First-principles data

With GGA-PBE, we obtain for Sn₂SeTe (space group R3̄m) (at 1.5 GPa) a calculated band gap of 0.0 eV. With HSE03, we obtain for SnPbZrTiO6 (space group Pmm2) (remark: doubtful: the step to a band edge, which was taken from another method's bands, may not hold here) a calculated band gap of 2.5 eV. Calculations on Mg2SnO4 (space group Pbam) with GGA-PBE yield a calculated band gap of 2.7 eV. Calculations on Ni₂RuGe₆ (space group P3̄m1) (in the RuNi₂Si₆ lattice) with GGA-PBEsol yield a calculated band gap of 0.0 eV. Calculations on 1T-tin(IV) selenide (space group P3̄m1) (+2.25% strain along the [112̄0] axis, no transverse cell relaxation) with HSE yield a calculated band gap of 0.7 eV. Measurements on unstrained SnSe2 (P-3m1) find a band gap of 1.2 eV (300 K, optical absorption). Calculations on h-scandium mononitride with HSE yield a calculated band gap of 1.5 eV. In experiments on ScN (Fm-3m), the band gap is 0.9 eV. Calculations on NaH (space group Fm-3m) with WC yield a calculated band gap of 3.7 eV. With revTPSS, we obtain for calcite-type indium orthoborate a calculated band gap of 2.8 eV. Experiment gives it a band gap of 5.4 eV (powder). Calculations on Cd4SeTe3 (space group Pm) with DFT-LDA yield a calculated band gap of 0.3 eV. Calculations on an isolated sheet of GaInS₂ with HSE06@PBE yield a calculated band gap of 2.6 eV. Calculations on tetragonal PbTiO3 (space group P4mm) with HSE yield a calculated band gap of 2.7 eV. With r²SCAN, we obtain for TaBiCa₂O₆ (space group P4/mmm) a calculated band gap of 0.0 eV. With HSEsol, we obtain for CuLaSTe (space group P2₁/c) ((010)-plane biaxial strain: +1.5%, cell clamped out of plane) a calculated band gap of 1.1 eV. With DFT-LDA, we obtain for Cs₂ClBr (space group P4/mmm) a calculated band gap of 4.8 eV. With GGA-PBEsol, we obtain for ZrLu₃P₄ (space group Pm3̄m) a calculated band gap of 0.0 eV. Calculations on CdLu₂Se₄ (space group Fd3̄m) with r²SCAN yield a calculated band gap of 1.1 eV. Calculations on C3Si (space group R3m) with GGA-PBE yield a calculated band gap of 1.5 eV. Calculations on Ag₃Sb₃Bi₂ (space group Pm) (at 1.5 GPa) with revTPSS yield a calculated band gap of 0.0 eV. Calculations on an isolated sheet of GeSb₂Se₂Te₂ (+0.75% uniaxial strain along the shortest lattice vector) with HSE (remark: doubtful: the step to a band edge, which was taken from another method's bands, may not hold here) yield a calculated band gap of 0.8 eV. Calculations on Pd3Nb2Se8 (space group Pbam) (-3.6% biaxial strain in the (010) plane) with PBE0 yield a calculated band gap of 1.4 eV. Calculations on W3MoSe4Te4 (space group Pmm2) (-3% uniaxial strain along [001], other dimensions held) with PBE+D3(BJ) yield a calculated band gap of 0.6 eV. With PBE+D3(BJ), we obtain for WVS₄ (space group P6̄m2) (at 1 GPa) a calculated band gap of 0.0 eV. Calculations on MoW₄Nb₃ (space group Cmm2) with LAK yield a calculated band gap of 0.0 eV. Calculations on scandium aluminate (space group R3̄c) with r2SCAN+D3(BJ) yield a calculated band gap of 4.5 eV. Calculations on Ge3Si3N8 (space group R3) with GGA-PBEsol yield a calculated band gap of 3.0 eV. Calculations on SnZr₂Mg₄SiN₈ (space group P1) with HSE06@PBE yield a calculated band gap of 3.5 eV. With GGA-PBE, we obtain for LaCsCl₄ (space group R3̄m) (at 4.5 GPa) a calculated band gap of 4.3 eV. Calculations on Al₃As₂Sb (space group Imm2) ([100]–[001] shear strain: +2.25%) with r²SCAN yield a calculated band gap of 1.4 eV. With HSE06@PBE, we obtain for Al₅InN₆ (space group Cm) a calculated band gap of 3.9 eV. Calculations on Bi₂Ag₂Se₃S (space group Imm2) with DFT-LDA yield a calculated band gap of 0.0 eV. With WC, we obtain for InGaN₂ (space group R3̄m) a calculated band gap of 0.3 eV. In the lab, In0.5Ga0.5N (alloy, wurtzite, P63mc) shows a band gap of 1.75 eV (film, 295 K, optical absorption). Calculations on tantalum(V) oxide (space group I4/mmm) with HSE yield a calculated band gap of 3.1 eV. As measured, Ta2O5 (phase not stated) has a band gap of 4.0 eV.